Compound & Space group & System & Theory & Debye temperature from elastic wave velocities [K] & experimental value \\
\hline
ordered K$_{0.2}$Na$_{0.8}$Cl & #71 & - & GGA-PBEsol & 287.3 & - \\
La$_{2}$GaTe & #166 & - & GGA-PBEsol & 196.5 & - \\
PdSi$_{2}$ & #12 & - & GGA-PBEsol & 415.1 & - \\
Sr$_{2}$AsI & #166 & - & GGA-PBEsol & 202.6 & - \\
Mg$_{2}$Cd$_{2}$SSe$_{3}$ & #156 & - & r²SCAN & 222.2 & - \\
Sb2S2Se & Pnnm & - & PET-OMAD-S+D3(BJ) (machine-learned potential) & 244.2 & - \\
niobium dioxide (NbO$_{2}$) & #12 & - & SevenNet-l3i5 (machine-learned potential) & 358.6 & NbO2 (low-temperature phase (distorted rutile), I41/a): Debye temperature = 596 K (from elastic constants) \\
rhombohedral cesium cobalt sulfide (CsCoS$_2$) & R3m, no. 160 & on the lattice of CsIrS2 & GGA-PBEsol & 301.7 & - \\
PbCoF$_{4}$ & #12 & - & r²SCAN & 237.9 & - \\
ordered Si$_{0.5}$Ge$_{0.5}$ & #186 & - & HSE & 476.9 & - \\
MnRhNiAl & #47 & - & LDA & 435.7 & - \\
CdSiCl$_{6}$ & #148 & - & r²SCAN & 280.9 & - \\
half-Heusler MnPtSn & - & - & r²SCAN & 214.3 & - \\
MnNi$_{2}$Al$_{3}$ & #123 & - & GGA-PBEsol & 556.0 & - \\
ordered ReSi$_{0.5}$Ge$_{0.5}$ & #4 & - & GGA-PBEsol & 359.0 & - \\
Ag$_{2}$CdSiS$_{4}$ & #121 & - & GGA-PBEsol & 238.4 & - \\
α-triphosphorus pentanitride & #15 & - & GGA-PBEsol & 796.9 & - \\
Rb$_{2}$SnSb$_{2}$ & #72 & - & HSE & 117.7 & - \\
WRu$_{6}$Ti$_{5}$ & #65 & - & r²SCAN & 467.8 & - \\
Pt$_{5}$Cu$_{7}$ & #65 & in the unit cell of Ni$_{5}$Cu$_{7}$ & r²SCAN & 365.7 & - \\
NaRhS2 & P-3m1 & - & LDA & 376.5 & - \\
Pt$_{5}$Ga$_{3}$ & #55 & - & r²SCAN & 237.7 & - \\
Mg$_{2}$ZrCu & #123 & - & SevenNet-l3i5 (machine-learned potential) & 314.2 & - \\
BaSr2Sc4O9 & R-3m & - & GGA-PBEsol & 490.4 & - \\
CsCl-type neptunium monotelluride & - & - & GGA-PBEsol & 217.0 & - \\
Ta$_{5}$WMo$_{6}$ & #71 & - & r²SCAN & 347.1 & - \\
Ta$_{2}$ZnC & #166 & - & GGA-PBEsol & 381.6 & - \\
tetragonal SrCuO$_{2}$ & - & - & GGA-PBEsol & 490.8 & - \\
Hf$_{3}$Rh$_{5}$ & #55 & - & HSE & 306.4 & - \\
L21 Co$_{2}$MnGa & - & - & r²SCAN & 497.0 & Debye temperature = 360 K (L21 full Heusler, single crystal, calorimetric, specific heat) \\
Nb$_{8}$Ni$_{3}$Ru & #12 & - & r²SCAN & 300.6 & - \\
LaTlSe$_{2}$ & #166 & - & r²SCAN & 185.9 & - \\